DFT results

[GGA-PBEsol] Mn-Fe-Au-Al compound MnFeAuAl (F-43m, no. 216): heat of formation = -0.1 eV atom⁻¹
[GGA-PBE] gallium vanadium oxide (GaVO4) (Cmmm, no. 65), at 10 GPa: harmonic mean of the directional hole effective masses = 1.744 m_e
[GGA-PBEsol] cesium rubidium bismuth fluoride (CsRbBi2F8) (P2/m, no. 10), +1% biaxial strain in the (010) plane, other dimensions held (remark: doubtful): harmonic mean of the directional hole effective masses = 2.135 m_e
[PW91] Fe-Co-Pd-Ni compound FeCo3PdNi3 (P-4m2, no. 115), -1.2% uniaxial strain along [001]: near-Fermi-level density of states (DOS, window half-width ≈ 0.2 eV) = 1.106 states/eV per atom, spin polarization near the Fermi level = -68.49 %, highest spin moment of any atom = 2.604 μ_B
[GGA-PBEsol] cobalt nickel silicide (CoNiSi2) (Pmc2_1, no. 26), -1.6% biaxial strain in the (001) plane: volume per atom = 11 Å³/atom
[optB88-vdW] V3B4 (Immm): near-Fermi-level density of states (DOS, window half-width ≈ 0.2 eV) = 0.429 states/eV per atom
[DFT-LDA] platinum ruthenium nickel silicide (Pt2RuNiSi4) (Pm, no. 6), at 12 GPa: volume per atom = 13 Å³/atom
[GGA-PBEsol] zinkosite (ZnSO4), +0.8% uniaxial strain along [010]: strain-induced change in total energy = 0.075 meV/atom, stress along the uniaxial loading direction (positive for tension) = 0.673 GPa
[GGA-PBE] copper cobalt nickel phosphide (Cu3CoNi2P3) (Amm2, no. 38), -0.5% biaxial strain in the (010) plane: volume per atom = 12 Å³/atom
[DFT-LDA] tantalum niobium nitride (TaNbN2) (Cm, no. 8), -1.2% uniaxial strain along [001]: near-Fermi-level density of states (DOS, window half-width ≈ 0.4 eV) = 0.131 states/eV per atom, strain-induced change in total energy = 2.316 meV/atom, stress along the uniaxial loading direction (positive for tension) = -5.379 GPa
[GGA-PBE] platinum palladium nickel silicide (PtPdNi2Si4) (Pm, no. 6): near-Fermi-level density of states (DOS, window half-width ≈ 0.2 eV) = 0.242 states/eV per atom
[B3LYP] ScGaN2 (P3m1), +5.4% shear strain between [11-20] and [0001]: calculated direct gap E_g,dir = 3.991 eV
[GGA-PBEsol] potassium tantalum niobium oxide (K3TaNb2O9) (Amm2, no. 38), +4.5% biaxial strain in the (100) plane, other dimensions held (remark: doubtful): harmonic mean of the directional hole effective masses = 1.749 m_e
[WC] Ti-Mo compound TiMo (Pm-3m, no. 221) (remark: doubtful: it includes the strain energy of another functional's geometry): E − E(C2/m) = -124.9 meV/atom
[GW (G0W0@PBEsol)] yttrium scandium indium nitride (Y2ScInN4) (P2/m, no. 10), -1.5% biaxial strain in the (010) plane: calculated direct gap E_g,dir = 1.462 eV
[DFT-LDA] Zn2AsBr (P3m1, no. 156), -3% biaxial strain in the (11-20) plane: lattice parameter a = 3.991 Å, c = 6.464 Å, density = 5.176 g cm⁻³, mean distance to the closest neighbouring atom = 2.379 Å, minimum first-shell coordination distance d_min of Br = 2.556 Å, longest Br–X distance (X = first-shell neighbor) = 2.821 Å
[LAK] iron cobalt boride (FeCoB) (Cm, no. 8), +1.6% uniaxial strain along [010]: net magnetization = 1.3 μB/atom
[PET-OMAD-S (machine-learned potential)] Sc5N4P (C2/m), -0.5% uniaxial strain along [010]: volume per atom = 12 Å³/atom
[SCAN] zirconium titanium nitride (ZrTiN2) (P-6m2, no. 187), -0.75% biaxial strain in the (0001) plane: near-Fermi-level density of states (DOS, window half-width ≈ 0.2 eV) = 0.285 states/eV per atom, strain-induced change in total energy = 1.516 meV/atom, average in-plane stress (tensile positive) = -4.672 GPa
[revPBE] Ir-Co compound IrCo2 (Immm, no. 71), +4.5% biaxial strain in the (010) plane: near-Fermi-level density of states (DOS, window half-width ≈ 0.4 eV) = 1.514 states/eV per atom, highest spin moment of any atom = 1.536 μ_B
[vdW-DF-cx] rhombohedral graphite (C), +1.5% biaxial strain in the (0001) plane: strain-induced change in total energy = 14.37 meV/atom, average in-plane stress (tensile positive) = 17.27 GPa
[HSE06@PBE] indium sulfide (InS), sheet: calculated band gap = 2.8 eV
[MACE-MPA-0+D3(BJ) (machine-learned potential)] K2ClBr (R-3m, no. 166), -3% biaxial strain in the (0001) plane: wavenumber of the lowest-lying optical phonon at the Brillouin zone centre (negative if imaginary) = 86.39 cm-1
[GGA-PBE] rock salt SrTe (Fm-3m, no. 225), -1.2% uniaxial strain along [001]: ε(0) = 12
[PBE+D3(BJ)] molybdenum vanadium sulfide (Mo3VS8) (Pmm2, no. 25): heat of formation = -1.0 eV atom⁻¹
[r2SCAN meta-GGA] niobium zirconium nitride (NbZr5N6) (C2/m, no. 12): near-Fermi-level density of states (DOS, window half-width ≈ 0.4 eV) = 0.344 states/eV per atom
[r2SCAN meta-GGA] W2Co2CS (Pmn21): near-Fermi-level density of states (DOS, window half-width ≈ 0.4 eV) = 0.598 states/eV per atom
[LDA+U] ZnO (F-43m), -1.5% biaxial strain in the (111) plane, other dimensions held: wavenumber of the lowest-lying optical phonon at the Brillouin zone centre (negative if imaginary) = 446.7 cm-1
[GGA-PBE] hcp Sc (remark: without LO-TO splitting): highest Γ-point phonon frequency = 227 cm-1; vs expt.: highest zone-centre phonon = 230.5 cm⁻¹ (inelastic neutron scattering)
[GGA-PBE] cubic HfO2: heat of formation = -3.5 eV atom⁻¹; vs expt.: HfO2 (monoclinic, P21/c): formation enthalpy = -1144.7 kJ/mol (298 K)
[GGA-PBEsol] hexagonal RbMgF3 (P6_3/mmc, no. 194), +2.4% biaxial strain in the (0001) plane, other dimensions held: mean distance to the closest neighbouring atom = 2.205 Å, minimum first-shell coordination distance d_min of Rb = 2.900 Å, longest Rb–X distance (X = first-shell neighbor) = 3.080 Å
[GGA-PBE] orthorhombic perovskite BaTiO3, +2% biaxial strain in the (100) plane: calculated direct gap E_g,dir = 2.933 eV; vs expt.: unstrained BaTiO3 (tetragonal, P4mm): smallest direct gap = 3.13 eV (single crystal, 298 K, from k^2 extrapolation, optical absorption edge)